Simulation summary

* CoB in Pnma: PET-OMat-S (machine-learned potential) V/N 8 Å^3/atom; vs expt.: volume = 7.86 Å³/atom (diffraction)
* α-NiS in P63/mmc: SevenNet-0 (machine-learned potential) V/N 13 Å^3/atom; vs expt.: volume = 13.60 Å³/atom (diffraction)
* beta-gallium oxide: WC V/N 11 Å^3/atom; vs expt.: volume = 10.44 Å³/atom (273 K, diffraction)
* TaNb2C3 in Immm: PBE V/N 11 Å^3/atom
* In₃GaTe₄ in I4̄2m: r2SCAN V/N 32 Å^3/atom
* lanthanum tritelluride in Cmcm: PBE+D3(BJ) V/N 31 Å^3/atom
* Al₂SbBi in P4mm: PBE+D3(BJ) V/N 27 Å^3/atom
* LuScTa₂O₈ in Cm: r2SCAN V/N 14 Å^3/atom
* lead tetrafluoride in I4/mmm: PET-OMat-S+D3(BJ) (machine-learned potential) V/N 15 Å^3/atom; vs expt.: volume = 14.48 Å³/atom (diffraction)
* Hf₄C₃N in Pm3̄m: PBEsol V/N 12 Å^3/atom
* ZrTiO4 in P21: MACE-MPA-0 (machine-learned potential) V/N 11 Å^3/atom
* TaWMo₂ in Fm3̄m: PBE V/N 16 Å^3/atom
* HfWTe8 in P422: PBE V/N 31 Å^3/atom
* CoNiAl₂ in P4/mmm: MEAM (force field) (remark: doubtful: it relaxed to a cell whose proportions differ from the given one's by over 8%) V/N 12 Å^3/atom
* In3GaSb4 in Amm2: PBE+D3(BJ) V/N 34 Å^3/atom
* Th3Co3Sn2Pb in Amm2: PBEsol V/N 21 Å^3/atom